DFT results

Task: estimate the HSE06+D3(BJ) result for AgNa7O4 (R-3m).
Answer: calculated energy gap 2.07 eV

Q: What does DFT-PBE give for Mn3IrAl3Sn (P-6m2) (-1.6% isotropic strain within the (0001) plane)?
A: The calculated energy gap is 0.00 eV.

Q: What does DFT-PBE give for NaNiS2 (C2/c) (in the unit cell of NaNiSe2)?
A: The calculated energy gap is 0.00 eV.

Task: estimate the PBE+D3(BJ) result for diamond-cubic Si (P = 8 GPa).
Answer: calculated energy gap 0.42 eV
Measurements on Si (Fd-3m) at ambient pressure find a band gap of 1.17 eV (indirect).

Task: estimate the HSE06@PBE result for CdZn3S2Se2 (P3m1).
Answer: calculated energy gap 1.59 eV

Q: What does DFT (LDA) give for Cu2MgSiO4 (P-3m1)?
A: The calculated energy gap is 0.00 eV.

Task: estimate the GW (G₀W₀@PBE) result for B3P2As (I-4m2) (-1% uniaxial strain along [100]).
Answer: calculated energy gap 1.70 eV

Task: estimate the GW (G₀W₀@PBEsol) result for zinc-blende AlAs (P = 4 GPa).
Answer: calculated energy gap 1.95 eV
When AlAs (F-43m) at ambient pressure is measured, the band gap is 2.16 eV.

Q: What does GW (G₀W₀@PBE) give for wurtzite AlN (P63mc) (uniaxial strain ∥ [11-20]: -2.4%)?
A: The calculated energy gap is 5.96 eV.
In the lab, unstrained AlN (adamantine, P63mc) shows a band gap of 6.2 eV (300 K).

Task: estimate the HSE06@PBE result for Tl6SiGeF14 (Cmmm) (+2.4% isotropic strain within the (100) plane).
Answer: calculated energy gap 4.66 eV

Task: estimate the AM05 result for RuAs2 (Pnnm) (on the lattice of RuP2).
Answer: calculated energy gap 0.27 eV
Measurements on unstrained RuAs2 (Pnnm) find an optical gap of 0.8 eV (300 K, direct, approximate).

Q: What does DFT-PBE give for Hf2Co3Pt3B2 (P4mm) (in the unit cell of Hf2Rh3Pt3B2)?
A: The calculated energy gap is 0.00 eV.

Q: What does PBEsol0 give for SnSi5C6 (R3)?
A: The calculated energy gap is 3.90 eV.

Q: What does DFT-HSE06 give for monoclinic NaOH?
A: The calculated energy gap is 4.79 eV.

Q: What does DFT (LDA) give for Sn4S7Se (R3m) (+2.4% uniaxial strain along [11-20])?
A: The calculated energy gap is 0.63 eV.

Task: estimate the WC result for Y4InN5 (Immm).
Answer: calculated energy gap 0.69 eV

Task: estimate the DFT-r2SCAN result for Pd2NiSi6 (Immm).
Answer: calculated energy gap 0.00 eV

Q: What does LAK give for SnSiGe2 (Pm) (+0.75% isotropic strain within the (100) plane)?
A: The calculated energy gap is 0.19 eV.

Q: What does r2SCAN0 give for CdZnTe2 (P3m1) ((0001) in-plane biaxial strain of +1%, no out-of-plane cell relaxation)?
A: The calculated energy gap is 2.44 eV.

Task: estimate the revPBE result for InAlN2 (R3m) (P = 6 GPa).
Answer: calculated energy gap 0.83 eV
In experiments on Al0.5In0.5N (alloy, wurtzite, P63mc), the optical gap is 2.56 eV (film, sputtered on sapphire, degenerate n-type 10^20-10^21 cm-3, Burstein-Moss shifted).

Task: estimate the DFT-r2SCAN result for V2PBr (Amm2).
Answer: calculated energy gap 0.56 eV

Task: estimate the PBE0 result for InGa2As3 (P3m1).
Answer: calculated energy gap 1.31 eV

Q: What does HSE06@PBE give for SbTeI (P21/c)?
A: The calculated energy gap is 1.40 eV.
Experimentally, SbTeI (phase not stated) has an optical gap of 1.25 eV (along c, E parallel to c).

Q: What does DFT-HSE06 give for GaAl2As3 (P3m1) (+2.4% isotropic strain within the (0001) plane)?
A: The calculated energy gap is 1.43 eV.

Task: estimate the GFN1-xTB (tight binding) result for NbMo3Se8 (Pmm2) (-1.5% isotropic strain within the (001) plane) (remark: doubtful: it relaxed to a cell whose proportions differ from the given one's by over 8%).
Answer: calculated energy gap 0.00 eV

Task: estimate the WC result for HfWFe2 (P4/mmm).
Answer: calculated energy gap 0.00 eV

Task: estimate the r2SCAN+SOC result for Li7Pb2 (Cmmm).
Answer: calculated energy gap 0.00 eV

Task: estimate the RPBE result for beta′-CuZn.
Answer: calculated energy gap 0.00 eV
As measured, CuZn (Pm-3m) has a band gap of 0 eV (metallic, no gap).

Q: What does vdW-DF-C09 give for CoSe (P63/mmc) (P = 8 GPa)?
A: The calculated energy gap is 0.00 eV.

Q: What does r2SCAN+rVV10 give for Al2SbF (P-6m2)?
A: The calculated energy gap is 0.00 eV.

Task: estimate the B3LYP result for Y2Sc2AlIn3N8 (P2) (+1.5% uniaxial strain along [001], other dimensions held).
Answer: calculated energy gap 2.41 eV

Task: estimate the DFT-PBE result for Ru2GeSi (Fm-3m).
Answer: calculated energy gap 0.00 eV
Measurements on RuSi0.5Ge0.5 (alloy, P213) find a band gap of 0.2 eV (electrical transport).